DFT results

formula & space group & system & functional & remark & result \\
\hline
BaTbAgTe$_3$ & Cmcm, #63 & - & HSE06 & 4f levels left out & calculated E$_g$ 1.34 eV \\
ScCrFeSi2 & P42/mmc & - & r²SCAN & - & ΔE$_f$ -0.48 eV atom⁻¹ \\
AuInTe$_2$ & Pna2$_1$, #33 & - & r²SCAN+rVV10 & - & magnetic moment 0.00 μB/atom \\
Na$_5$IO$_6$ & C2/m, #12 & pH: 7 & a Pourbaix diagram (r²SCAN, with tabulated energies of ions and oxides) & - & ΔG$_{pbx}$ (pH 7, 1.23 V) 0.32 eV atom⁻¹; proportion of atoms other than O and H forming aqueous or gaseous species at 1.23 V and pH 7 100 %; volume ratio of oxygen-containing solid products to the parent phase at pH 7 and 1.23 V 0.0 \\
Rb$_3$HgF$_5$ & P6$_3$/mcm, #193 & - & r²SCAN+rVV10 & - & volume per atom 18.9 Å³/atom \\
Eu$_2$BrF$_3$ & P-3m1, #164 & - & r²SCAN & the magnetic order is undecided & maximum on-site magnetic moment 6.75 μB; μ$_{0M}$ 1.49 T; E(lowest non-FM order) − E(FM) 0.0 meV per magnetic atom \\
La$_2$CuTiO$_6$ & P4/mmm, #123 & - & r²SCAN+U & - & theoretical density 6.67 g cm⁻³; energy relative to competing phases 86 meV per atom \\
Co$_2$AlSi$_2$ & P-3m1, #164 & spin-paired calculation & r²SCAN & - & ΔE$_f$ -0.47 eV atom⁻¹ \\